ScCo₃B₂ in P6/mmm by r2SCAN, from the optical spectrum => plasma energy of the free electrons 3.04 eV
TaMo₂C in I4/mmm, wavelength: 633, thickness: 10 by r2SCAN, from the optical spectrum => plasma energy of the free electrons 6.67 eV
Ac₂SnTe₄Se₃ in Cmcm by r2SCAN+rVV10, from the optical spectrum => plasma energy of the free electrons 5.44 eV
SrPdHg2 in Cmcm by r2SCAN, from the optical spectrum => plasma energy of the free electrons 4.53 eV
Lu₂PdZn in Fm-3m by r2SCAN, from the optical spectrum => plasma energy of the free electrons 5.42 eV
Mo3SiP2 in P-6m2, wavelength: 633, thickness: 10 by r2SCAN, from the optical spectrum => plasma energy of the free electrons 4.91 eV
LiAuIn₄ in I422 by r2SCAN, from the optical spectrum => plasma energy of the free electrons 7.62 eV
Nb₂Ga₇C in R-3m by r2SCAN, from the optical spectrum => plasma energy of the free electrons 6.19 eV
NiZnSb in F-43m by r2SCAN, from the optical spectrum => plasma energy of the free electrons 6.77 eV
copper(II) sulfide (CuS) in F-43m, wavelength: 1240, thickness: 200 by r2SCAN, from the optical spectrum => plasma energy of the free electrons 5.86 eV; vs measured: CuS (P63/mmc): plasma energy 4.02 eV (nanostructure, Drude fit)
Mg₃Pd₄Tl in Im-3m by r2SCAN, from the optical spectrum => plasma energy of the free electrons 5.62 eV
SrPd in Pm-3m, wavelength: 633, thickness: 10 by PBE, from the optical spectrum => plasma energy of the free electrons 3.30 eV
Li₁₃Sn₅ in P-3m1 by r2SCAN, from the optical spectrum => plasma energy of the free electrons 3.95 eV
KPd₂Sb₂ in I4/mmm by r2SCAN, from the optical spectrum => plasma energy of the free electrons 4.22 eV
B2 ScPt by r2SCAN, from the optical spectrum => plasma energy of the free electrons 7.44 eV
NaW₂O₆ in I4/mmm by r2SCAN, from the optical spectrum => plasma energy of the free electrons 4.54 eV
Li₂PdPt in R3m by r2SCAN, from the optical spectrum => plasma energy of the free electrons 6.58 eV
LiNiSb in R-3m, wavelength: 633, thickness: 10 by PBEsol, from the optical spectrum => plasma energy of the free electrons 5.04 eV
MgPtSn in F-43m by r2SCAN+rVV10, from the optical spectrum => plasma energy of the free electrons 7.42 eV
LiAuSn in F-43m by r2SCAN, from the optical spectrum => plasma energy of the free electrons 7.23 eV
BaAgO2 in P42/mmc by r2SCAN, from the optical spectrum => plasma energy of the free electrons 3.11 eV
CaAlB4 in Cmmm by r2SCAN, from the optical spectrum => plasma energy of the free electrons 4.62 eV
MgCu2Al in P63/mmc by r2SCAN, from the optical spectrum => plasma energy of the free electrons 7.31 eV
Hf2TaSi2 in P4/mbm, wavelength: 633, thickness: 10 by PBEsol, from the optical spectrum => plasma energy of the free electrons 3.72 eV
La₂H₅ in R-3m, wavelength: 633, thickness: 10 by r2SCAN+rVV10, from the optical spectrum => plasma energy of the free electrons 2.14 eV
Pt₂Zn₂SnSb in P-4m2 by r2SCAN+rVV10, from the optical spectrum => plasma energy of the free electrons 6.75 eV
Ti5Se4 in I4/m by r2SCAN, from the optical spectrum => plasma energy of the free electrons 2.39 eV
niobium trisulfide (NbS₃) in P2₁/m, wavelength: 633, thickness: 10 by r2SCAN, from the optical spectrum => plasma energy of the free electrons 4.03 eV
Au2Ga2Sn in I4/mmm by r2SCAN, from the optical spectrum => plasma energy of the free electrons 7.82 eV
NaPbBi in Cmmm by r2SCAN+rVV10, from the optical spectrum => plasma energy of the free electrons 5.95 eV
SrCd₂In₂ in I4/mmm, wavelength: 300, thickness: 10 by PBEsol, from the optical spectrum => plasma energy of the free electrons 5.96 eV
Hg6GeSe in P3m1 by r2SCAN+rVV10, from the optical spectrum => plasma energy of the free electrons 3.16 eV